Simulation summary

Al₂Se₃ in Cc, under biaxial strain of -1% in the (001) plane by HISS => atomic volume 24.6 Å³ per atom [measured: unstrained Al2Se3 (Cc): volume 24.63 Å³/atom (diffraction)]